1. In3GaSe2S2 (Cm): r2SCAN+D3(BJ) (remark: without LO-TO splitting) highest Γ-point phonon frequency 295 cm⁻¹
2. orthorhombic TaPd<sub>3</sub> (Pmmn): PBEsol (remark: without LO-TO splitting) highest Γ-point phonon frequency 229 cm⁻¹
3. tetragonal Hf<sub>4</sub>GaP (I422): SevenNet-0 (machine-learned potential) (remark: without LO-TO splitting) highest Γ-point phonon frequency 287 cm⁻¹
4. SnHg2MgTe4 (I-4): r2SCAN (remark: without LO-TO splitting) highest Γ-point phonon frequency 226 cm⁻¹
5. tetragonal LaIrGa<sub>5</sub> (P4/mmm), at the lattice parameters of LaCoGa<sub>5</sub>: MACE-MPA-0 (machine-learned potential) (remark: without LO-TO splitting) highest Γ-point phonon frequency 246 cm⁻¹
6. tetragonal YGaO<sub>2</sub>S (P4mm): SevenNet-l3i5+D3(BJ) (machine-learned potential) (remark: without LO-TO splitting) highest Γ-point phonon frequency 533 cm⁻¹
7. Ga7P3As3Sb (R3m), +2.4% uniaxial strain along [0001], other dimensions held: PBEsol (remark: without LO-TO splitting) highest Γ-point phonon frequency 349 cm⁻¹
8. monoclinic Rb<sub>2</sub>HOBr (P2<sub>1</sub>/m), ε_[001] = -1%, uniaxial: r2SCAN (remark: without LO-TO splitting) highest Γ-point phonon frequency 3767 cm⁻¹
9. monoclinic lead metaniobate (C2/m): r2SCAN (remark: without LO-TO splitting) highest Γ-point phonon frequency 834 cm⁻¹
10. antiperovskite Ba3SnO (Pm-3m): r2SCAN (remark: without LO-TO splitting) highest Γ-point phonon frequency 169 cm⁻¹
11. trigonal SrLaPd<sub>2</sub>P<sub>2</sub> (P-3m1): PBEsol (remark: without LO-TO splitting) highest Γ-point phonon frequency 300 cm⁻¹
12. rhombohedral Y<sub>6</sub>BiO<sub>12</sub> (R-3): PBEsol (remark: without LO-TO splitting) highest Γ-point phonon frequency 613 cm⁻¹
13. cubic LiRuIn<sub>2</sub> (Fm-3m): MACE-MPA-0 (machine-learned potential) (remark: without LO-TO splitting) highest Γ-point phonon frequency 309 cm⁻¹
14. rhombohedral Ga<sub>2</sub>Al<sub>5</sub>P<sub>4</sub>Sb<sub>3</sub> (R3m): PET-OMat-S (machine-learned potential) (remark: without LO-TO splitting) highest Γ-point phonon frequency 429 cm⁻¹
15. wurtzite cadmium sulfide (P6<sub>3</sub>mc): r2SCAN+D3(BJ)-ATM (remark: without LO-TO splitting) highest Γ-point phonon frequency 300 cm⁻¹; vs experiment: CdS (F-43m): highest zone-centre phonon 246 cm⁻¹ (film, 4.1 nm, 100 K, in situ resonant Raman)
16. cubic Sc<sub>2</sub>IrCu (Fm-3m), under biaxial strain of +2.4% in the (110) plane, other dimensions fixed: r2SCAN (remark: without LO-TO splitting) highest Γ-point phonon frequency 257 cm⁻¹